Computed values

We ran r2SCAN meta-GGA on cadmium orthogermanate (space group R-3, #148) and found that its calculated Kane energy EP of the lowest direct interband transition is 0.00 eV.

When Zn2TaN3 (space group Cmc2_1, #36) is calculated with DD-r2SCANH with spin-orbit coupling, the energy by which the lowest direct gap exceeds the band gap with the DD-r2SCANH functional is 0.07 eV.

We ran DD-RSH-CAM with spin-orbit coupling on CdGaPS (space group Pca21) and found that its calculated energy band gap is 2.58 eV.

We ran r2SCAN meta-GGA on MgZr2Ga2 (space group P4/mbm) and found that its formation energy from the elements is -0.57 eV atom⁻¹.

When stannite Cu2ZnSiTe4 is calculated with r2SCAN meta-GGA, the V/N is 26.6 A^3/atom.

When Mg6GeO8 (space group Fm-3m, #225) is calculated with HSE06+D3, the V/N is 9.5 A^3/atom.

We ran r2SCAN meta-GGA on Sr2PtSi3 (space group P6/mmm) and found that its modulus of elasticity in shear is 47 GPa and its elastic modulus (E) is 115 GPa.

When BaLaCu10 (space group Pmmm, #47) is calculated with DFT (PBEsol), the modulus of elasticity in shear is 31 GPa and the elastic modulus (E) is 83 GPa.

When CsSH (Pm-3m) is measured, the formation enthalpy is -263 kJ/mol (298 K). When CsSH (space group I4/m) is calculated with r2SCAN+rVV10, the formation energy from the elements is -0.97 eV atom⁻¹.

When the (100) facet of orthorhombic thulium cobaltite (non-spin-polarized) is calculated with r2SCAN+U, the surface energy per unit area is 2.00 J m-2.

We ran r2SCAN meta-GGA on Ti5NbC3 (space group C2/m, #12) and found that its bulk modulus K is 202 GPa.

We ran r2SCAN meta-GGA on Fe3Co (space group P4/mmm, #123) and found that its V/N is 11.4 A^3/atom.

We ran Boltzmann equation in r2SCAN on ThZnAsN (space group P4/nmm, #129) (temperature: 300, grain: 20) and found that its average κL at room temperature (BTE, r2SCAN) is 7.97 W/mK, its 300 K lattice thermal conductivity (LTC) in the lowest-κ direction from r2SCAN Boltzmann transport calculations is 2.27 W/mK, its max/min LTC anisotropy at room temperature (DFT-r2SCAN + BTE) is 4.77, its mean ratio of phonon line width to phonon frequency at room temperature (DFT-BTE, r2SCAN) is 1.60 %, its coherence fraction κC/(κP + κC) at room temperature from r2SCAN BTE calculations is 1.00 % and its direction-averaged κL (r2SCAN, 300 K, 20 nm grains) is 3.73 W/mK.

As measured, MgS (Fm-3m) has a volume of 17.61 Å³/atom (diffraction). We ran r2SCAN meta-GGA on magnesium sulfide (space group F-43m, #216) and found that its V/N is 22.6 A^3/atom.

When IrSbTe (space group P2_13, #198) is calculated with HSE06 hybrid DFT, the calculated energy band gap is 1.23 eV.

When AuCd2 (space group P6_3/mmc, #194) is calculated with r2SCAN meta-GGA, the formation energy from the elements is -0.16 eV atom⁻¹.

When the (01-12) surface of Mg2AlCr3S8 (space group R-3m) is calculated with r2SCAN meta-GGA, the IP is 5.88 eV.

We ran r2SCAN meta-GGA on the (101) surface of LiSrSb (space group Pnma) and found that its surface energy per unit area is 0.67 J m-2.

We ran an independent-particle absorption spectrum (r2SCAN, shifted to HSE06's gap) on BiAl(BO3)2 (space group C2, #5) (gap: HSE06, wavelength: 589, thickness: 500) and found that its calculated optical absorption edge minus bandgap is 0.30 eV, its RI at 589 nm is 1.71 and its birefringence (λ = 589 nm) is 0.103.

When Mg4Te3Se (space group P-4m2, #115) (gap: G0W0, wavelength: 589, thickness: 10000) is calculated with r2SCAN with independent particles and G0W0's gap, where absorption reaches 1 per μm, the threshold energy hν for an absorption coefficient of 1 per micron is 3.99 eV.

We ran r2SCAN meta-GGA on Cu2MnTe3 (space group Fdd2) and found that its largest local moment is 4.14 μ_B, its volume magnetization μ0M is 0.27 T, its absolute spin polarisation at the Fermi level is 14 % and its energy change from FM to the most stable non-FM ordering is 12 meV per magnetic atom.

When LuYO2(O2) (space group P3m1, #156) is calculated with r2SCAN+rVV10, the density is 6.93 g/cc, the energy above the lowest-energy combination of other phases is 144 meV per atom and the cohesive energy of the solid is 6.53 eV atom⁻¹.

When lanarkite (monobasic lead sulfate) is calculated with r2SCAN meta-GGA, the modulus of elasticity in shear is 15 GPa and the elastic modulus (E) is 40 GPa.

When CrAl6 (space group Cmcm, #63) is calculated with r2SCAN meta-GGA, the V/N is 15.7 A^3/atom.

When the (11-1) facet of Ag4TeSe5 (space group Pm, #6) is calculated with r2SCAN+rVV10, the surface energy per unit area is 0.40 J m-2.

We ran r2SCAN, Reuss's bound at 300 K on Ca2HfO4 (space group Pbca, #61) and found that its BR (300 K, r2SCAN) is 131.4 GPa.

We ran r2SCAN meta-GGA on La3BiTe2 (space group Cmmm, #65) and found that its magnetic moment is 0.00 μ_B/atom.

We ran G₀W₀@r2SCAN (with r2SCAN's spin-orbit coupling added) on ZnTeO4 (space group Pbcn, #60) and found that its calculated lowest direct energy gap at the G0W0 level including spin–orbit interaction is 3.71 eV and its calculated direct QP gap minus fundamental QP gap (G_0W_0, SOC included) is 0.08 eV.

We ran G₀W₀@r2SCAN, with spin-orbit coupling where it matters, averaged at 300 K, over all directions on altaite (lead telluride) and found that its average electron effective mass (G0W0) is 0.052 m₀.

We ran HSE06 hybrid DFT on Ba2O (space group R-3m) (no spin) and found that its V/N is 33.2 A^3/atom.

We ran r2SCAN meta-GGA on NbPd6In (space group P4/mmm, #123) and found that its magnetic moment is 0.00 μ_B/atom.

When MgCrVO4 (space group Imma, #74) is calculated with Boltzmann equation in the hybrid HSE06 (remark: without scattering by spins), the ratio of largest to smallest principal lattice thermal conductivity at room temperature from the phonon Boltzmann equation at the HSE06 level is 1.24, the lattice contribution to the thermal conductivity at room temperature, minimized over direction (Boltzmann equation, HSE06 hybrid functional) is 29.11 W/mK, the direction-averaged lattice thermal conductivity κ_lat at room temperature from the HSE06 phonon BTE is 33.45 W/mK and the orientation-averaged phonon thermal conductivity at room temperature for a crystallite size of 50 nm, calculated with the HSE06 hybrid functional is 11.8 W/mK.